| Formula | Symmetry | System | Theory | Remark | Result | lab value |
|---|---|---|---|---|---|---|
| ScNaF4 | R-3m | +0.8% uniaxial strain along [0001] | PET-MAD-S 1.6 (machine-learned potential) | - | V/N 12.1 Å3/atom | unstrained ScNaF4 (P31): volume 12.50 Å³/atom (293 K, diffraction) |
| SiGe | R-3m | on the lattice of SiSn | revPBE | doubtful | density of states N(E) averaged over approximately EF ± 0.2 eV 0.057 states/eV per atom | - |
| PbZn4Se5 | R3m | - | LAK | - | harmonic mean of the directional hole effective masses 0.495 m0 | - |
| CuAu-ordered Ga2PAs | - | (001)-plane biaxial strain: -2% | SevenNet-0 (machine-learned potential) | without LO-TO splitting | maximum zone-center phonon frequency (no LO-TO splitting) 326 cm-1 | - |
| TiTaRu2 | P4/mmm | - | DFT-PBEsol | - | enthalpy of formation -0.52 eV/atom | - |
| LaScO3 (lanthanum scandate) | Pnma | in the unit cell of LaLuO3 | DFT-r2SCAN | - | harmonic mean of the directional hole effective masses 1.578 m0 | - |
| Fe2Co2Pd | I4mm | - | MACE-MPA-0 (machine-learned potential) | doubtful: it relaxed to a cell whose proportions differ from the given one's by over 8% | elastic stiffness c44 114.1 GPa | - |
| SbFeCTe | Pmn2_1 | - | revPBE | - | density of states N(E) averaged over approximately EF ± 0.2 eV 0.670 states/eV per atom; highest spin magnetic moment among all atomic sites 2.229 μB | - |
| Hf2NbCN2 | I4mm | - | DFT-PBE | doubtful: it includes the strain energy of another functional's geometry | enthalpy of formation -1.40 eV/atom | - |
| alpha-germanium telluride | R3m | (0001)-plane biaxial strain: -1.6% | DFT-PBEsol | - | minimum optical phonon frequency ω_min at the Γ point (imaginary modes negative) 92.54 cm-1 | - |
| NiAs-type molybdenum mononitride | - | (0001)-plane biaxial strain: +0.75% | DFT-PBEsol | - | V/N 9.9 Å3/atom | unstrained MoN (P63mc): volume 10.01 Å³/atom (diffraction) |
| ZrTiO4 (zirconium titanate) | Pmmn | - | DFT (LDA) | - | V/N 10.1 Å3/atom | - |